Computed values

Formula & Symmetry & System & measured & Theory & Result \\
\hline
Mn5TeO8 & R-3m & - & - & r²SCAN+U & largest atomic moment 4.10 μB; magnetisation 0.33 T; lead of parallel spins over the best other order -46 meV per magnetic atom \\
La3Mg & Fm-3m & - & - & DFT-PBE & density 5.36 g/cm³; cohesive energy 3.50 eV/atom; states at Fermi level 1.79 per eV per atom \\
BaCo2Ga3Al6 & P6/mmm & - & - & DFT (r2SCAN) & energy of formation -0.38 eV/atom \\
NaGaSe2 & I-42d & - & - & r²SCAN+rVV10 & volume 25.8 Å³/atom \\
LuPtAl & Pnma & - & - & DFT (r2SCAN) & density 11.75 g/cm³; energy above competing phases -84 meV/atom; cohesive energy 5.79 eV/atom; states at Fermi level 0.39 per eV per atom \\
NaSr3TaO6 & R-3c & - & - & r²SCANh & volume 14.5 Å³/atom \\
LiI7O18 & P3 & - & - & r²SCAN+rVV10 & calculated band gap 2.80 eV \\
wurtzite ZnSe & - & - & density = 5.266 g/cm³ (wurtzite); ZnSe (F-43m): cohesive energy = 125 kcal/mol & DFT-PBE & density 5.08 g/cm³; energy above competing phases -463 meV/atom; cohesive energy 2.57 eV/atom \\
Ba3Pt3F16 & P-1 & - & - & G0W0 from HSE06 & least direct gap by G0W0 from HSE06 5.64 eV; excess of the least direct gap over the band gap by G0W0 from HSE06 0.02 eV \\
ZrMoGe & P-62m & - & - & DFT (r2SCAN) & density 8.21 g/cm³; energy above competing phases 99 meV/atom; cohesive energy 5.62 eV/atom; states at Fermi level 0.71 per eV per atom \\
LiBeBN2 & I-4m2 & - & - & DFT (r2SCAN) & calculated least direct gap 4.38 eV \\
RbCaRh4P4 & P4/mmm & - & - & DFT (r2SCAN) & density 5.96 g/cm³; cohesive energy 4.73 eV/atom; states at Fermi level 0.42 per eV per atom \\
Ba3Cd2As4 & C2/m & - & - & DFT (r2SCAN) & density 5.76 g/cm³; energy above competing phases -4 meV/atom; cohesive energy 3.24 eV/atom; states at Fermi level 0.09 per eV per atom \\
AgHg2InTe4 & I-42m & - & - & HSEsol & calculated least direct gap 0.44 eV; density 7.05 g/cm³; energy above competing phases 0 meV/atom \\
Na2MnTeO6 & P-31c & - & - & DFT (r2SCAN) & net moment 0.00 μB/atom \\
KLuO2 & P63/mmc & element: Lu & - & PBEsol, harmonic & lowest optical phonon at Γ (negative if imaginary) by PBEsol 42 cm⁻¹; highest phonon at Γ without the LO shift by PBEsol 498 cm⁻¹; lowest phonon among the waves that double the cell (negative if imaginary) by PBEsol 28 cm⁻¹; most imaginary phonon (negative, or 0 if there is none) by PBEsol 0 cm⁻¹; top of the phonon spectrum by PBEsol 515 cm⁻¹; mean phonon frequency by PBEsol 258 cm⁻¹ \\
K3As & P63/mmc & - & - & hybrid DFT (HSE06) & calculated least direct gap 0.74 eV \\
double perovskite Pb2MgTeO6 & R-3 & - & Pb2MgTeO6 (Fm-3m): volume = 12.72 Å³/atom (diffraction) & r²SCANh & volume 12.7 Å³/atom \\
KAgNi2F6 & Pmn21 & - & - & r²SCAN+U & density 5.01 g/cm³; energy above competing phases 9 meV/atom \\
IrI2Cl & C2/m & - & - & r²SCAN+rVV10 & calculated band gap 1.38 eV \\
NaRa2IO6 & R-3m & - & - & DFT (r2SCAN) & density 7.47 g/cm³; energy above competing phases 40 meV/atom; cohesive energy 4.14 eV/atom \\
rhombohedral CrCl3 & R-3 & - & CrCl3 (hexagonal): density = 2.87 g/cm³ (298 K) & r²SCAN+U & density 2.78 g/cm³; energy above competing phases -287 meV/atom \\
LiMnPO4 & Cmcm & - & - & r²SCAN+U & energy of formation -2.52 eV/atom \\
Ba3Pb2O7 & Cmcm & - & - & DD-r²SCANH with spin-orbit coupling & calculated band gap 1.92 eV \\